Simulation summary

1. trigonal Ni3AgIn6 (P3m1): PBEsol electronic density of states near the Fermi level (within about 0.2 eV) 0.255 states/eV per atom
2. trigonal ordered Ga0.5Al0.5Sb (P3m1): HSE06 theoretical direct band gap 0.853 eV
3. orthorhombic RuNi3Si8 (Cmmm): PBE formation enthalpy -0.3 eV atom⁻¹
4. SbVN2Cl2, nanosheet: MS2 E_vac − E_F 5.7 eV
5. orthorhombic Co2CS (Pmn2_1): PET-OMat-S (machine-learned potential) polycrystalline shear modulus in the Voigt-Reuss-Hill approximation 49.32 GPa, VRH Young's modulus 134.4 GPa
6. orthorhombic Mn3Fe5 (Cmm2): PET-OMat-S (machine-learned potential) volume per atom 11 Å³/atom
7. Ge3C (R3m): rev-vdW-DF2 formation enthalpy 0.6 eV atom⁻¹
8. hexagonal BaAg5 (P6/mmm): MACE-MPA-0 (machine-learned potential) volume per atom 25 Å³/atom; vs measured: volume 22.42 Å³/atom (diffraction)